DFT results

Q: What does DD-RSH-CAM give for CaAl2O4 (space group No. 182)?
A: The computed band gap is 7.06 eV.

In experiments on SiO2 (quartz, P3121), the mean surface energy is 0.78 J/m² (powder).
Task: estimate the r²SCAN result for a (01-11)-oriented surface of alpha-quartz SiO2.
Answer: surface energy 1.26 J/m²

Q: What does r²SCAN give for a (10-10)-oriented surface of 2H-YCuO2?
A: The surface energy is 0.87 J/m².

Task: estimate the r2SCAN+U result for Nd2NiO4 (space group No. 64).
Answer: bulk modulus 154 GPa

Q: What does r²SCAN give for KLiBeO2 (space group No. 15)?
A: The volume is 10.1 Å³ per atom.

Task: estimate the r²SCAN result for a (221)-oriented surface of Mg3GaN (space group No. 221).
Answer: surface energy 1.11 J/m²

Q: What does r2SCAN+U, for its lowest face give for CoAl2O4 (space group Fd-3m)?
A: The surface energy is 1.68 J/m² and the ionisation energy of the face is 5.56 eV.

Q: What does r2SCAN+U give for Cu5Cr2O10 (space group No. 2)?
A: The largest atomic moment is 0.67 μB, the magnetisation is 0.00 T and the lead of parallel spins over the best other order is -74 meV per magnetic atom.

In the lab, Mg2SiO4 (Fd-3m) shows a linear thermal expansion coefficient of 6.2 10⁻⁶/K (295 K, experimental ambient value) and a Grüneisen parameter of 1.2 (spinel, thermal gamma from thermochemical data).
Task: estimate the r2SCAN, quasi-harmonic to first order result for ringwoodite (Mg2SiO4).
Answer: mean linear thermal expansion at 300 K by r2SCAN 6.6 10⁻⁶/K, mean linear thermal expansion from 300 to 1000 K by r2SCAN 8.6 10⁻⁶/K, mean Grüneisen parameter at 300 K by r2SCAN 1.27 and thermal pressure coefficient at 300 K by r2SCAN 3.67 MPa/K

Task: estimate the the RPA on the spins' coupling (on r2SCAN+U's orbitals) result for Mn3GeO6 (space group No. 146) (u: 1.7).
Answer: lead of parallel spins by the RPA -50 meV per magnetic atom

As measured, Pb2O3 (P21/c) has a formation enthalpy of -491.7 kJ/mol (298 K).
Task: estimate the r²SCAN result for Pb2O3 (space group No. 14).
Answer: energy of formation -1.09 eV per atom

Q: What does r²SCAN give for a (31-1)-oriented surface of V8MoTc2 (space group No. 12)?
A: The surface energy is 3.22 J/m².

Q: What does r²SCAN give for Li4Sn3O8 (space group No. 166) (remark: the crystal is unstable)?
A: The energy to give off O2 is 4.77 eV per molecule.

In experiments on RuAsP (phase not stated), the optical gap is 0.8 eV (298 K, approximate, sintered powder, diffuse reflectance).
Task: estimate the HSE06 result for RuAsP (space group P2/m).
Answer: computed least direct gap 1.52 eV and computed band gap with spin-orbit coupling 0.69 eV

Q: What does r²SCAN give for Ta4Fe4Si7 (space group No. 139)?
A: The volume is 13.1 Å³ per atom.

Q: What does r²SCAN give for Tl2VF6 (space group No. 139)?
A: The bulk modulus is 24 GPa.